| compound | space group | system | measured | method | remark | ionization potential (IP) [eV] |
|---|---|---|---|---|---|---|
| Cl1 Te1 Y1 | P63mc, hexagonal | (11-20) slab, film 8.5 angstroms in thickness | - | HSE06@PBE | - | 5.8 |
| wurtzite ZnO | - | (10-10) slab, film 5.6 angstroms in thickness | ionisation energy 7.82 eV ((10-10) face) | GGA-PBE | - | 5.8 |
| W2S3Se | Cm | sheet, 2 layers | - | LDA | doubtful | 5.0 |
| NaCl-type SnSe | - | (001) slab, film 9.1 angstroms in thickness | SnSe (orthorhombic (GeS-type, Pnma)): ionisation energy 4.92 eV ((100) face, XPS secondary cut-off) | GGA-PBEsol | - | 4.3 |
| ordered InP0.2As0.8 | R3m, rhombohedral | (11-20) slab, film 8.6 angstroms in thickness | - | r²SCAN | - | 5.2 |
| zinc-blende SiGe | F-43m | (110) surface, 7.9 Å film, hydrogen-capped | - | HSE06@PBE | - | 4.9 |
| Fe1 S2 | - | (001) surface slab, thickness t ≈ 8 Å | - | r²SCAN | - | 5.1 |
| S1 Se1 Sn1 | Cm, monoclinic | 2D sheet, N = 2 layers | - | PBE+D3(BJ) | doubtful | 5.9 |
| Ga2O3 | R-3 | (11-20) surface, 10.2 Å film | - | GGA-PBE | - | 7.6 |
| Ga3AsSb2 | I-4m2 | (100) surface, 4.2 Å film | - | GGA-PBEsol | - | 4.8 |
| GaAlN2 | Pmn21 | (100) surface, 6.3 Å film | - | HSE06@PBE | - | 6.8 |
| InGaSb2 | P3m1 | (11-20) surface, 4.5 Å film | - | WC | - | 4.9 |
| In3GaSe3S | - | sheet | - | optB86b-vdW | - | 6.1 |
| 3R-MoSe2 | - | 2D sheet, N = 3 layers | - | HSE | doubtful | 5.4 |
| MoSeTe | R3m | sheet, 2 layers | - | HSE06@PBE | doubtful | 4.3 |
| ordered Cd0.2Zn0.8Se | I-4m2, tetragonal | (100) slab, film 8.2 angstroms in thickness | - | GGA-PBE | - | 5.7 |
| Ge1 Si5 | Imm2, orthorhombic | (100) slab, 5.8 Å film with H-terminated surfaces | - | PBE0@PBE | - | 5.5 |
| ordered TiPtGe0.5Si0.5 | R3m, rhombohedral | (11-20) slab, film 8.3 angstroms in thickness | - | GGA-PBEsol | - | 4.3 |
| α-PbF2 | Pnma, orthorhombic | (010) slab, film 5.8 angstroms in thickness | - | PBE0@PBE | - | 7.6 |
| ordered HgSe0.5Te0.5 | Pmc21, orthorhombic | (110) slab, film 11.6 angstroms in thickness | - | LDA | - | 5.3 |
| B1 Li1 Se2 | P3m1, trigonal | (11-20) slab, film 3.5 angstroms in thickness | - | PBE+D3(BJ) | - | 5.7 |
| ordered Cd0.5Mg0.5S0.5Se0.5 | R3m, rhombohedral | (11-20) slab, film 6.2 angstroms in thickness | - | HSE06@PBE | - | 6.5 |
| ordered Ga0.5Al0.5P | P3m1, trigonal | (11-20) slab, film 7.8 angstroms in thickness | - | MS2 | - | 6.0 |
| ordered ZnS0.6Se0.2Te0.2 | Imm2, orthorhombic | (010) slab, film 3.9 angstroms in thickness | - | GGA-PBEsol | - | 5.1 |